{"compound": "Bi4Gd2O9", "space_group": "I4/m", "method": "HSE06 hybrid DFT", "theoretical smallest valence-to-conduction band separation at the same k-point [eV]": 3.35}
{"compound": "Ru2TiSi", "space_group": "Fm-3m", "method": "r2SCAN meta-GGA", "mass per unit volume [g/cm3]": 8.72, "energy above the lowest-energy combination of other phases [meV per atom]": -141, "E_coh [eV/atom]": 6.45}
{"compound": "BiGaNi2", "space_group": "P4/nmm", "method": "r2SCAN meta-GGA", "shear modulus [GPa]": 27, "Young's modulus of elasticity [GPa]": 69}
{"compound": "Mo3Na2Te4", "space_group": "P-1", "method": "r2SCAN meta-GGA", "bulk modulus [GPa]": 26}
{"compound": "H2O8P2Si", "space_group": "P1", "method": "r²SCAN+rVV10", "bulk modulus [GPa]": 40}
{"compound": "C9NaNb2Ta7", "space_group": "P4/mmm", "method": "r2SCAN meta-GGA", "mass per unit volume [g/cm3]": 11.48, "energy above the lowest-energy combination of other phases [meV per atom]": 68, "E_coh [eV/atom]": 7.86, "DOS at EF [per eV per atom]": 0.28}
{"compound": "NiAs-type titanium monoantimonide", "expt.": "volume = 22.91 Å³/atom (diffraction)", "method": "r²SCAN+rVV10", "atomic volume [Å3/atom]": 21.8}
{"compound": "SiS2", "space_group": "C2/c", "method": "HSE06 hybrid DFT", "theoretical smallest valence-to-conduction band separation at the same k-point [eV]": 2.99}
{"compound": "ZrAl4C4", "space_group": "P-3m1", "method": "the study of doping limits (r²SCAN, against HSE06's band edges)", "p-type doping limit above the VBM [eV]": 0.18, "n-type pinning energy below the CBM [eV]": -1.47}
{"compound": "CuSbY", "space_group": "R3m", "method": "r2SCAN meta-GGA", "E_form [eV/atom]": -0.83}
{"compound": "Ti3Bi", "space_group": "I4/mmm", "system": "(213) surface", "method": "DFT (PBEsol)", "remark": "perhaps lowered by a distortion", "surface energy [J m⁻²]": 1.39}
{"compound": "(111) calcium orthostannate surface", "space_group": "Pbam", "method": "r2SCAN meta-GGA", "remark": "on (111), with the saddle 0.01 eV below the gas", "DFT-r2SCAN reaction barrier for H2 dissociation starting from the free molecule and clean surface [eV]": 0}